compound	symmetry	functional	result	experiment
trigonal K₃HBr₂	No. 164	r²SCAN+rVV10 shifted to the HSE06 gap	n(0) 1.61; high-frequency dielectric constant 2.59; n at 589 nm 1.64; static electronic birefringence 0.006; birefringence Δn at 589 nm 0.006; Abbe coefficient 29	-
tetragonal GeO₂	No. 119	r2SCAN meta-GGA	K0 28 GPa	GeO2 (rutile, P42/mnm): bulk modulus = 258.85 GPa (293 K, adiabatic, Hill average of single-crystal constants, ultrasonic pulse)
tetragonal Sr₂Au₇Ge	No. 115	r2SCAN meta-GGA	electronic density of states N(EF) with SO coupling 0.33 per eV per atom	-
KPuH2Br8	P-1	r²SCAN+rVV10	normalized first moment of the occupied H 1s projected density of states about the VBM -4.72 eV; 4p orbital population per Br atom (occupied states) 5.2; normalized first moment of the occupied Br 4p projected density of states about the VBM -1.30 eV	-
monoclinic C₁₀H₂₁NO₃	No. 4	r²SCAN+rVV10	ΔEf -0.27 eV atom⁻¹	-
tetragonal AgCuVO₄	No. 82	HSE06 hybrid DFT	largest magnitude of the magnetisation integrated over one Cu-centred atomic sphere 0.73 μ_B	AgCuVO4 (Pnma): ordered moment = 0.13 μB (for Cu, 0.13 K, neutron powder diffraction)
hexagonal La₂Ag₂GeSi	No. 187	r2SCAN meta-GGA	4s orbital population per Ge atom (occupied states) 1.4; centroid of the occupied Ge 4s PDOS (EF = 0) -8.55 eV; 4p orbital population per Ge atom (occupied states) 3.3; centroid of the occupied Ge 4p PDOS (EF = 0) -2.06 eV; 3p orbital population per Si atom (occupied states) 3.3; centroid of the occupied Si 3p PDOS (EF = 0) -2.06 eV	-
orthorhombic Sc₅CoRh₂	No. 55	r2SCAN meta-GGA	first-neighbor distance r(Sc–Co) 2.56 Å; first-neighbor distance r(Sc–Rh) 2.71 Å	-
monoclinic MgMnV₄O₁₂	No. 5	r²SCAN+U	calculated band gap 1.92 eV	-
tetragonal NaPuF₄	No. 123	r2SCAN meta-GGA	energy above the hull (EAH) 10 meV atom⁻¹; E_coh per atom 5.07 eV atom⁻¹; mass per unit volume 6.60 g/cm³	-
monoclinic K₃TlPa₂Te₆	No. 12	r²SCAN+rVV10	net spin moment 0.00 μB/atom	-
trigonal Pm₆NiSi₂S₁₄	No. 143	r2SCAN meta-GGA	mean atomic volume 21.8 Å3/atom	-
HfCu4Zn5	P4/mmm	r2SCAN meta-GGA	L* value 84; CIE a* 9; b* (CIELAB color) 22; chroma (C*ab) 24	-
orthorhombic PTe₂O₇	No. 29	r2SCAN meta-GGA	mean Bader atomic volume of phosphorus 2.8 Å3; mean Bader atomic volume of tellurium 14.8 Å3; mean Bader atomic volume of oxygen 15.1 Å3	-
tetragonal Ti₅SbP₂	No. 140	r2SCAN meta-GGA	real relative permittivity (n² − k²) at 633 nm -1.4; optical dielectric constant (imaginary part, 633 nm) 18	-
tetragonal HfGeS	No. 129	r2SCAN meta-GGA	principal EFG component Vzz at the Hf site -9.16 ×10²¹ V/m²; η of the EFG at Hf 0.00; Hf quadrupolar coupling constant CQ (absolute value) 746 MHz; highest-frequency Hf NQR line 160 MHz; principal EFG component Vzz at the Ge site -13.1 ×10²¹ V/m²; η of the EFG at Ge 0.00	-
Cs2PbAt2Cl2	I4/mmm	r²SCAN+rVV10	ab-plane effective electron mass 0.29 m₀; electron mass parallel to the c-axis 2.2 m₀	-
trigonal GdY₂N₃	No. 164	r2SCAN meta-GGA	m*_DOS (electrons) 0.32 m₀; effective density of states in the conduction band at 300 K 4.5e+18 cm⁻³; energy distance to the next-lowest conduction band with the same spin orientation 3.25 eV; ΔE from CBM to opposite-spin CBM 0.28 eV; mh 0.47 m₀; m*_DOS,h 0.69 m₀	-
triclinic C₁₈H₁₄BrN₃O₂S	No. 2	r²SCAN+rVV10	m*_DOS (electrons) 6.8 m₀; effective density of states in the conduction band at 300 K 4.5e+20 cm⁻³; CB1–CB2 separation 0.01 eV; mh 6.0 m₀; m*_DOS,h 7.1 m₀; effective density of states in the valence band at 300 K 4.7e+20 cm⁻³	-
hexagonal Zr₃SnC₂	No. 194	r2SCAN meta-GGA	mean Bader atomic volume of zirconium 13.2 Å3; mean Bader atomic volume of tin 29.0 Å3; mean Bader atomic volume of carbon 14.9 Å3	-
orthorhombic CsRbAgSb	No. 40	r²SCAN + SOC	hole-band spin splitting 25 meV; valence-band spin-splitting strength αv 0.15 eV Å; spin splitting of the conduction band 0.00 meV; spin-splitting coefficient α for conduction electrons 0.08 eV Å	-
monoclinic Au₃Sn₂Bi₂	No. 12	r²SCAN+rVV10	principal EFG component Vzz at the Sn site 9.74 ×10²¹ V/m²; η of the EFG at Sn 0.66; principal EFG component Vzz at the Bi site 21.7 ×10²¹ V/m²; η of the EFG at Bi 0.46; Bi quadrupolar coupling constant CQ (absolute value) 222 MHz; highest-frequency Bi NQR line 36.3 MHz	-
monoclinic Ag₈Au₂Sn	No. 12	r2SCAN meta-GGA	optical reflectivity R at 450 nm 66 %; optical reflectivity R at 550 nm 79 %; optical reflectivity R at 633 nm 83 %; optical reflectivity R at 650 nm 84 %	-
monoclinic Mg₃CuAu₆	No. 11	r2SCAN meta-GGA	mean atomic volume 16.8 Å3/atom	-